Computed values

## SrInAlTe4(100) surface (No. 125), film thickness 8.2 Å
DFT (r2SCAN) results
theoretical Eg: 1.85 eV

## Hf2MoPd(110) surface (No. 123), film thickness 7.0 Å
HISS results
theoretical Eg: 0.00 eV

## Pd2Ni6N(111) surface (No. 225), film thickness 8.4 Å
r²SCAN+rVV10 results
theoretical Eg: 0.00 eV

## Zn5S3Se2 (Immm)
hybrid DFT (HSE06) results
theoretical Eg: 0.00 eV

## Cu2Al, film with its surfaces parallel to the (10-10) planes, approximately 11 Å thick, {211} in cubic notation, with platinum replacing the outermost aluminum
hybrid DFT (HSE06) results
theoretical Eg: 0.00 eV

## Ni2Ga2Al, film with its surfaces parallel to the (11-20) planes, thickness t ≈ 8 Å (ordered-cell indices)
hybrid DFT (HSE06) results
theoretical Eg: 0.00 eV

## Ca3RuFe2O9 (No. 164)
hybrid DFT (HSE06) results
theoretical Eg: 0.00 eV

## TiPdNiSn (F-43m), (110) surface, 11.0 Å film
r²SCAN-L results
theoretical Eg: 0.00 eV

## Cs2Li2TiSe4 (No. 21)
DFT (r2SCAN) results
theoretical Eg: 2.24 eV

## CuBSSe (No. 24)
hybrid DFT (HSE06) results
theoretical Eg: 2.56 eV

## Cu2GeS3(100) surface (No. 44), film thickness 5.6 Å
DFT (PBEsol) results
theoretical Eg: 0.00 eV
experiment: bulk Cu2GeS3 (Cc): band gap 1.59 eV (exciton photoluminescence)

## TiCo6Sn6 (No. 191)
DFT (r2SCAN) results
theoretical Eg: 0.00 eV